First-principles data

PBEsol predicts that orthorhombic Mn$_{2}$PtAl$_{3}$ (space group Pmmm, #47) (AFM ↑↓↑↓) has a V/N of 13.0 Å^3/atom.
MACE-MPA-0 (machine-learned potential) gives orthorhombic Pd$_{3}$Au$_{3}$In$_{2}$ (space group Pmmm, #47) a V/N of 17.5 Å^3/atom.
BEEF-vdW gives tetragonal Pb$_{2}$CdSnS$_{4}$ (space group P4mm, #99) (ε$_{biax}$ = +1% in the (001) plane) a V/N of 26.4 Å^3/atom.
r2SCAN+D3(BJ) predicts that triclinic BiSe$_{2}$ (space group P$\bar{1}$, #2) (P = 1 GPa) has a V/N of 28.3 Å^3/atom.
PBEsol gives orthorhombic LiSb$_{3}$O$_{4}$Br$_{2}$ (space group Amm2, #38) (ε$_{biax}$ = -2% in the (100) plane) a V/N of 16.6 Å^3/atom.
r²SCAN gives Ti7Fe4Co2 (space group C2/m) (at 6 GPa) (remark: doubtful) a V/N of 13.4 Å^3/atom.
r²SCAN predicts that rhombohedral KNaSr$_{2}$Cl$_{6}$ (space group R3, #146) (uniaxial strain ∥ [11$\bar{2}$0]: +2.25%) has a V/N of 31.2 Å^3/atom.
PET-OMAD-S+D3(BJ) (machine-learned potential) predicts that In3GaTeSe3 (space group Pm) (Pm order with 28% unlike pairs) has a V/N of 27.6 Å^3/atom.
HSE06 predicts that Al3B2As5 (space group Imm2) has a V/N of 18.8 Å^3/atom.
HSE06+D3(BJ) predicts that monoclinic C$_{4}$Te$_{6}$ (space group P2$_{1}$/c, #14) (P = 2 GPa) has a V/N of 22.7 Å^3/atom.
In the lab, unstrained NbO2 (I41/a) shows a volume of 11.59 Å³/atom (diffraction). r²SCAN predicts that NbO2 (space group I41/amd) (-3% biaxial strain in the (001) plane) has a V/N of 11.2 Å^3/atom.
PBEsol predicts that Y6As5S (space group C2/m) (+1% biaxial strain in the (001) plane) has a V/N of 23.5 Å^3/atom.
PBEsol gives Au2AgSn4 (space group R-3m) (at 6 GPa) a V/N of 22.0 Å^3/atom.
Experimentally, unstrained TeO2 (P212121) has a volume of 15.23 Å³/atom (diffraction). HSE06 predicts that γ-TeO$_{2}$ (uniaxial strain ∥ [001]: -1%) has a V/N of 16.2 Å^3/atom.
LDA predicts that monoclinic BiSeBr (space group P2$_{1}$/m, #11) has a V/N of 29.6 Å^3/atom.
In the lab, unstrained Sr2In2O5 (Ima2) shows a volume of 15.46 Å³/atom (diffraction). HSE06 gives brownmillerite Sr2In2O5 (space group Ima2) (-1% uniaxial strain along [010]) a V/N of 15.6 Å^3/atom.
r²SCAN gives monoclinic HfGeN$_{2}$O (space group Cc, #9) (ε$_{biax}$ = -0.5% in the (001) plane) a V/N of 16.9 Å^3/atom.
As measured, CsCoCl3 (P63/mmc) has a volume of 27.09 Å³/atom (diffraction). PBEsol predicts that hexagonal CsCoCl$_{3}$ (space group P6$_{3}$/mmc, #194) has a V/N of 25.5 Å^3/atom.
PBEsol predicts that orthorhombic Sc$_{6}$TeSe (space group Amm2, #38) (ε$_{biax}$ = +3% in the (001) plane) has a V/N of 22.5 Å^3/atom.
PBEsol+D3(BJ) predicts that Ba2SeTe (space group P4/nmm) has a V/N of 42.3 Å^3/atom.
PBEsol gives In5GaAs2Sb4 (space group Pm) a V/N of 25.1 Å^3/atom.
r²SCAN gives tetragonal CsRbRhCl$_{4}$Br$_{2}$ (space group I$\bar{4}$m2, #119) a V/N of 29.9 Å^3/atom.
r²SCAN predicts that In2Al3AsP4 (space group R3m) (-1.6% biaxial strain in the (0001) plane) has a V/N of 22.5 Å^3/atom.
HSE06 gives TaTi2SiC4 (space group P3m1) a V/N of 12.6 Å^3/atom.